Simulation summary

Cr2FeAl (space group Pmmm, No. 47), +2.4% (001) biaxial strain, out-of-plane dimension fixed by optB88-vdW+SOC (remark: doubtful) -> magnetic moment 0.24 μ_B/atom
Ni2As2O7 (space group C2/m, No. 12), at 15 gigapascals by HSE -> magnetic moment 0.36 μ_B/atom
rhombohedral BiFeO3 (space group R3c), -1% biaxial strain in the (10-10) plane by LDA -> magnetic moment 0.00 μ_B/atom [measured: BiFeO3 (perovskite): saturation moment per atom = 0.01 μB (in a saturating field, 5 K, weak ferromagnetism of canted antiferromagnet, epitaxial film, SQUID magnetometry)]
Mn2CoGe (space group F-43m), -3% biaxial strain in the (001) plane, other dimensions held by WC (remark: doubtful) -> magnetic moment 0.75 μ_B/atom [measured: unstrained Mn2CoGe (F-43m): saturation moment per atom = 0.7475 μB (polycrystal, 5 K, SQUID)]
MoN2F4 (space group P-1, No. 2), +1.6% strain along [100], no Poisson relaxation by HISS -> magnetic moment 0.29 μ_B/atom
Ba2LaRuO6 (space group P-1, No. 2) by LDA (remark: not the ground state) -> magnetic moment 0.29 μ_B/atom
Mn8SeTe7 (space group P3m1), on the lattice of Zn8SeTe7 by HSE -> magnetic moment 2.50 μ_B/atom
CuAgS4O10 (space group P-1), on the lattice of CuAgSe4O10 by r2SCAN+D3(BJ) -> magnetic moment 0.00 μ_B/atom